First-principles data

| Crystal | Symmetry | System | Functional | Remark | Result | expt. |
|---|---|---|---|---|---|---|
| ScInN$_{2}$ | Pmmn, #59 | at 6 GPa | HSE06 | - | theoretical E$_{g}$^dir 3.242 eV | - |
| VMnAs | P4/nmm, #129 | - | PBEsol | - | theoretical VBM–CBM gap 0.00 eV | - |
| TaNbSi$_{2}$C$_{4}$ | P3m1, #156 | -3% (10$\bar{1}$0) biaxial strain | HSE12s | - | atomic volume 11.6 A^3/atom | - |
| Bi$_{2}$O$_{2}$Se | I4/mmm, #139 | at 5 GPa | PBEsol | - | frequency of the lowest Γ-point optical mode (negative values denote imaginary frequencies) 74.79 cm⁻¹; direction-averaged lattice contribution to the thermal conductivity at 300 K 5.195 W/mK; phonon thermal conductivity perpendicular to the c-axis at 300 K 6.278 W/mK; c-axis lattice thermal conductivity at 300 K 3.028 W/mK; isotropic average of the lattice thermal conductivity tensor at 300 K in the absence of isotopic disorder 5.274 W/mK | Bi2O2Se (I4/mmm) at ambient pressure: thermal conductivity = 1 W/(m K) (polycrystal, 295 K, measured total); Bi2O2Se (I4/mmm) at ambient pressure: thermal conductivity = 1.74 W/(m K) (single crystal, in the basal plane, 300 K, frequency-domain thermoreflectance), thermal conductivity = 0.92 W/(m K) (single crystal, along c, 300 K, frequency-domain thermoreflectance) |
| La2Ge2Se | R-3m | - | r²SCAN | - | frequency of the lowest Γ-point optical mode (negative values denote imaginary frequencies) 87.37 cm⁻¹ | - |
| Cd$_{2}$SnPbPAs$_{3}$ | P1, #1 | - | PBEsol | - | atomic volume 27.9 A^3/atom | - |
| Zn2PtAg | P4/mmm | - | SCAN+rVV10 | - | formation energy -0.32 eV/atom | - |
| BeGaB | F$\bar{4}$3m, #216 | - | SevenNet-l3i5 (machine-learned potential) | - | isotropic shear modulus μ (Hill approximation) 29.04 GPa; Young's modulus E in the Hill approximation 83.17 GPa; elastic constant C$_{11}$ 318.9 GPa; elastic constant C$_{12}$ 147.2 GPa; elastic constant C$_{44}$ 11.12 GPa; Poisson's ratio (Voigt–Reuss–Hill average) 0.432 | - |
| PbGaAlTe4 | P4/nbm | - | PBEsol | without LO-TO splitting | highest Γ-point phonon frequency 324 cm⁻¹ | - |
| Sc$_{2}$SbTe | P4/mmm, #123 | - | r²SCAN | - | near-Fermi-level density of states (DOS, window half-width ≈ 0.2 eV) 0.491 states/eV per atom; mean carrier speed at the Fermi energy 5.371 10⁵ m/s; orientationally averaged unscreened plasma frequency 4.091 eV; in-plane Drude plasma frequency 4.057 eV; unscreened plasma frequency along c 4.158 eV; (ρλ)_avg over directions 17.61 10⁻¹⁶ Ω m² | - |
| VCuZn$_{6}$ | P4/mmm, #123 | - | HSE06 | - | K$_{0}$ 105 GPa | - |
| YTeF | P6$_{3}$mc, #186 | - | PBEsol | - | static k value 15.4 | - |
| Be$_{2}$Sn$_{2}$P$_{3}$As | C2, #5 | (001) biaxial strain, ε$_{∥}$ = +2.4%, ε$_{⊥}$ = 0 | r²SCAN | - | frequency of the lowest Γ-point optical mode (negative values denote imaginary frequencies) 101.0 cm⁻¹ | - |
| In$_{4}$AlGaN$_{6}$ | Pm, #6 | +1% strain applied along the [100] axis | optB88-vdW | - | theoretical E$_{g}$^dir 0.212 eV | - |
| ZnIn$_{3}$PTe$_{4}$ | P1, #1 | - | BEEF-vdW | - | atomic volume 33.6 A^3/atom | - |
| CdPbGeO$_{4}$ | Pmc2$_{1}$, #26 | (100) biaxial strain, ε$_{∥}$ = +1.6%, ε$_{⊥}$ = 0 | HSEsol+SOC | doubtful | theoretical VBM–CBM gap 0.33 eV | - |
| WCrSi$_{2}$C$_{4}$ | P3m1, #156 | using the WMoSi$_{2}$C$_{4}$ cell parameters | HISS | - | near-Fermi-level density of states (DOS, window half-width ≈ 0.2 eV) 0.159 states/eV per atom; spin polarization near E$_{F}$ 64.28 %; largest local spin magnetic moment μ$_{spin}$ 2.508 μ_B | - |
| V$_{2}$CuC | R$\bar{3}$m, #166 | using the V$_{2}$RhC cell parameters | PBEsol | - | 300 K lattice-scattering resistivity in the basal plane 25.76 μΩ cm; e-ph resistivity at 300 K (I ∥ c) 29.61 μΩ cm; electron-phonon coupling strength λ 0.421; electron mean free path λ (300 K) 3.962 nm | - |
| SrCaO2 | R-3m | -3% biaxial strain in the (11-20) plane | HSE06 | - | theoretical E$_{g}$^dir 5.053 eV | - |
| InAl$_{3}$Sb$_{4}$ | P3m1, #156 | +3% (11$\bar{2}$0) biaxial strain | HSE06 | - | theoretical E$_{g}$^dir 0.881 eV; energy relative to the unstrained structure 18.47 meV atom⁻¹; average in-plane normal stress (+ tensile, − compressive) 3.116 GPa | - |
| Mg$_{5}$ZnS$_{2}$Te$_{4}$ | Cm, #8 | - | r²SCAN | - | directionally averaged hole effective mass (harmonic mean) 0.710 m_0; highest phonon frequency at q = 0 for the cell used in the calculation 335.8 cm⁻¹; formation energy referenced to the Imm2 phases of Zn$_{3}$STe$_{2}$ and Mg$_{3}$STe$_{2}$ 20.75 meV atom⁻¹ | - |
| NiCN$_{2}$ | Cmcm, #63 | - | PBEsol | - | largest local spin magnetic moment μ$_{spin}$ 1.038 μ_B | - |
| MgLiCuSnSe4 | I-4 | - | PBEsol+D3(BJ) | - | directionally averaged hole effective mass (harmonic mean) 0.304 m_0; formation energy referenced to the I$\bar{4}$ phases of MgCu$_{2}$SnSe$_{4}$ and MgLi$_{2}$SnSe$_{4}$ 6.434 meV atom⁻¹ | - |
| Nb2Pt | I4/mcm | - | PBEsol | - | frequency of the lowest Γ-point optical mode (negative values denote imaginary frequencies) 88.65 cm⁻¹ | - |